First-principles data

[GGA-PBE] monoclinic Ni11Fe4Mn in Cm, #8: formation energy = -0.05 eV per atom
[r2SCAN meta-GGA] orthorhombic Pt2MoSi3 in Pmc21, #26, +3% [100] uniaxial strain: volume = 14.9 Å³ per atom [measured: unstrained Pt2MoSi3 (Pmc21): volume = 14.57 Å³/atom (293 K, diffraction)]
[rSCAN] ordered NiSe0.5Te0.5, free-standing 2D crystal, uniaxial strain ε_xx = +1.2%, x ∥ shortest lattice vector: density of states within about 0.2 eV of the Fermi level = 0.847 states/eV per atom
[DFT-LDA] monoclinic Cd3Ni4Si3 in Pm, #6: density of states within about 0.2 eV of the Fermi level = 0.276 states/eV per atom
[HSE06@PBE] trigonal ordered Ga0.625Al0.375Se in P3m1, #156, +1% (0001) biaxial strain: calculated band gap = 1.64 eV
[GGA-PBE] rhombohedral InMn2BiO6 in R3, #146: volume = 12.1 Å³ per atom
[GGA-PBEsol] monoclinic TiSi2O6 in C2, #5: volume = 14.7 Å³ per atom
[SevenNet-l3i5 (machine-learned potential)] C14 Laves phase TiFe2 in P63/mmc, -4.5% biaxial strain in the (0001) plane: volume = 11.7 Å³ per atom [measured: unstrained TiFe2 (P63/mmc): volume = 13.00 Å³/atom (diffraction)]